{"compound": "monoclinic lithium metaplumbate", "space_group": "No. 15", "method": "DFT-r2SCAN", "volume [Å³/atom]": 11}
{"compound": "spiroffite-type Co₂Te₃O₈", "method": "r2SCAN+U", "volume [Å³/atom]": 15}
{"compound": "tetragonal LiHg₂GaS₄", "space_group": "No. 121", "method": "r2SCAN+rVV10", "volume [Å³/atom]": 23}
{"compound": "Na2Ti4O9", "space_group": "C2/m", "method": "r2SCAN+U", "volume [Å³/atom]": 12}
{"compound": "L21 ScPd₂Ga", "lab value": "volume = 15.97 Å³/atom (diffraction)", "method": "r2SCAN+rVV10", "volume [Å³/atom]": 16}
{"compound": "BaSrMo2O6", "space_group": "Fm-3m", "method": "DFT-r2SCAN", "volume [Å³/atom]": 13}
{"compound": "monoclinic Mn₄CoNi₃Ge₄", "space_group": "No. 6", "method": "DFT-r2SCAN", "volume [Å³/atom]": 13}
{"compound": "tetragonal MgCoGe", "space_group": "No. 129", "method": "DFT-r2SCAN", "volume [Å³/atom]": 15}
{"compound": "tetragonal MgAu₇Al₂", "space_group": "No. 139", "method": "DFT-r2SCAN", "volume [Å³/atom]": 18}
{"compound": "YCu4Al8", "space_group": "I4/mmm", "method": "DFT-r2SCAN", "volume [Å³/atom]": 15}
{"compound": "orthorhombic Sc(CH₃PO₃)F·H₂O", "space_group": "No. 19", "lab value": "volume = 10.21 Å³/atom (93 K, diffraction)", "method": "DFT-r2SCAN", "volume [Å³/atom]": 10}
{"compound": "orthorhombic V₂Al", "space_group": "No. 69", "method": "DFT-r2SCAN", "volume [Å³/atom]": 14}
{"compound": "tetragonal PtCrO₄", "space_group": "No. 109", "method": "r2SCAN+U", "volume [Å³/atom]": 10}
{"compound": "monoclinic PbSe₃", "space_group": "No. 11", "method": "r2SCAN+rVV10", "volume [Å³/atom]": 30}
{"compound": "cubic CaCu₄Sn", "space_group": "No. 216", "method": "DFT-r2SCAN", "volume [Å³/atom]": 15}
{"compound": "rocksalt zinc sulfide", "space_group": "No. 225", "lab value": "ZnS (4-layer polytype, P63mc): volume = 19.81 Å³/atom (diffraction)", "method": "DFT-r2SCAN", "volume [Å³/atom]": 16}
{"compound": "tetragonal Y₂Pt₂In", "space_group": "No. 127", "method": "DFT-r2SCAN", "volume [Å³/atom]": 22}
{"compound": "orthorhombic Ba₂Sc₂O₅", "space_group": "No. 46", "method": "r2SCANh", "volume [Å³/atom]": 16}
{"compound": "orthorhombic Zr₂NbH₆", "space_group": "No. 71", "method": "DFT-r2SCAN", "volume [Å³/atom]": 9}
{"compound": "Bi2Ge3Se6", "space_group": "R-3m", "method": "optB86b-vdW", "volume [Å³/atom]": 25}
{"compound": "MgSc6Si2S14", "space_group": "P3", "method": "DFT-r2SCAN", "volume [Å³/atom]": 19}
{"compound": "TiIrSb", "space_group": "P4/nmm", "method": "DFT-r2SCAN", "volume [Å³/atom]": 18}
{"compound": "BiGeTe3", "space_group": "P-31m", "method": "r2SCAN+rVV10", "volume [Å³/atom]": 34}
{"compound": "cubic In₃GaSb₄", "space_group": "No. 215", "method": "r2SCAN+rVV10", "volume [Å³/atom]": 31}